According to SevenNet-0 (machine-learned potential), orthorhombic YAl [Cmcm] has a bulk modulus of 59 GPa.
At the r²SCAN level, inverse Heusler Mn2CoSi (remark: doubtful) shows a bulk modulus of 166 GPa.
At the MACE-MPA-0 (machine-learned potential) level, tetragonal La2NAs [P4/mmm] shows a bulk modulus of 76 GPa.
According to PET-OMAD-S (machine-learned potential), monoclinic GaSbAl4N2P4 [Cm] has a bulk modulus of 91 GPa.
According to GGA-PBEsol, trigonal Pt2Mg3 [P-3m1] has a bulk modulus of 93 GPa.
According to r²SCAN, Ta3Os [Pm-3n] has a bulk modulus of 264 GPa.
According to PET-MAD-S 1.6 (machine-learned potential), monoclinic Ag2ScAlS2Te2 [C2] has a bulk modulus of 48 GPa.
According to Stillinger-Weber (force field), orthorhombic Zn3HgSe2Te2 [Amm2] has a bulk modulus of 63 GPa.
According to PET-OMat-S (machine-learned potential), Ba5Si [P4/mmm] has a bulk modulus of 11 GPa.
According to PET-MAD-S 1.6 (machine-learned potential), cubic LaHg2Tl [Fm-3m] has a bulk modulus of 51 GPa.
At the PET-OMat-S (machine-learned potential) level, rhombohedral FeCu3Ni3 [R3m] shows a bulk modulus of 164 GPa.
At the SevenNet-l3i5 (machine-learned potential) level, orthorhombic Au2GaAl2 [Cmc2_1] (remark: doubtful: it relaxed to a cell whose proportions differ from the given one's by over 8%) shows a bulk modulus of 73 GPa.
At the PET-MAD-S 1.6 (machine-learned potential) level, rhombohedral Nb2V2C3N [R-3m] shows a bulk modulus of 250 GPa.
At the r²SCAN level, EuAuP [I-4m2] shows a bulk modulus of 79 GPa.
At the GGA-PBEsol level, rhombohedral PtCuSn6 [R-3] (cell parameters taken from PtAgSn6) shows a bulk modulus of 54 GPa.
At the SevenNet-l3i5 (machine-learned potential) level, monoclinic ZrTaSi3C5 [Cm] shows a bulk modulus of 159 GPa.
According to EAM (force field), tetragonal Fe7Pt [P4/mmm] has a bulk modulus of 204 GPa.
According to r²SCAN, monoclinic RhCuZn4 [C2/m] has a bulk modulus of 138 GPa.
According to SOGGA, cubic Pb7SnSe8 [Fm-3m] has a bulk modulus of 55 GPa.
At the HSE level, MnCoP2 [P4/mmm] (at 6 GPa) shows a bulk modulus of 278 GPa.
According to PET-MAD-S 1.6 (machine-learned potential), hexagonal Li3PdGa3Sn2 [P-62m] has a bulk modulus of 51 GPa.
According to r²SCAN, orthorhombic CdHg3STe3 [Amm2] has a bulk modulus of 43 GPa.
At the GGA-PBEsol level, hexagonal vanadium carbide [P-6m2] shows a bulk modulus of 293 GPa.
At the EAM (force field) level, cubic MoCo [Pm-3m] (remark: not the ground state) shows a bulk modulus of 186 GPa.
According to PET-MAD-S 1.6 (machine-learned potential), monoclinic Au3AlSbP [P2_1/m] has a bulk modulus of 83 GPa.
Experimentally, ZrS2 (P-3m1) has a bulk modulus of 32.7 GPa (powder, synchrotron XRD without pressure medium). At the r2SCAN+rVV10 level, ZrS2 [P63mc] shows a bulk modulus of 37 GPa.
According to PET-MAD-S 1.6 (machine-learned potential), orthorhombic Hf3TiC3N [Amm2] has a bulk modulus of 224 GPa.
At the GGA-PBEsol level, ZrNbSi2Bi2 [P4mm] shows a bulk modulus of 115 GPa.
According to r2SCAN+rVV10, rhombohedral H4PbNCl3 [R3] has a bulk modulus of 29 GPa.
In experiments on Te (P3121), the bulk modulus is 23 GPa (298 K, isothermal). At the r²SCAN level, cubic tellurium [Pm-3m] shows a bulk modulus of 55 GPa.
At the rVV10 level, VNb2WSe8 [Pmm2] shows a bulk modulus of 46 GPa.
At the Stillinger-Weber (force field) level, rhombohedral Cd2Zn2S3Te [R3m] shows a bulk modulus of 84 GPa.